Task: estimate the HSE06 hybrid DFT result for tetragonal PtRhB2 [No. 119].
Answer: computed E_gap 0.00 eV

Q: What does GGA-PBEsol give for orthorhombic WMoIrAl [No. 47]?
A: The atomic volume is 14.7 Å³ per atom.

Q: What does r²SCAN+D3(BJ) give for monoclinic BaPb2Br5Cl [No. 8] (remark: doubtful: it includes the strain energy of another functional's geometry)?
A: The heat of formation is -1.75 eV per atom.

Task: estimate the r2SCAN meta-GGA result for cubic AgSnSb [No. 216].
Answer: G_H 5.63 GPa, VRH Young's modulus 16.41 GPa, C11 90.61 GPa, C12 49.02 GPa, C44 1.34 GPa and VRH Poisson's ratio 0.457

Q: What does r2SCAN meta-GGA give for PtCoO2 [R-3m] (+2.4% biaxial strain in the (0001) plane) (remark: doubtful: the average over energy may be far from the value at the Fermi level itself, and can even change the other way)?
A: The DOS within ~0.2 eV of E_F is 0.097 states/eV per atom.

Q: What does r2SCAN meta-GGA give for cubic Nb3Ge (niobium-germanium) [No. 221]?
A: The computed E_gap is 0.00 eV.
As measured, Nb3Ge (Pm-3n) has a band gap of 0 eV (a metal, no gap).

Task: estimate the GGA-PBEsol result for LiAgAl2Se4 [I-42m] (+3.6% shear strain between [110] and [001]) (remark: without LO-TO splitting).
Answer: maximum zone-center phonon frequency (no LO-TO splitting) 406 cm^-1

Task: estimate the rev-vdW-DF2 result for monoclinic ordered Sn0.5Ge0.5S0.5Te0.5 [No. 6] (+0.5% biaxial strain in the (100) plane).
Answer: atomic volume 29.2 Å³ per atom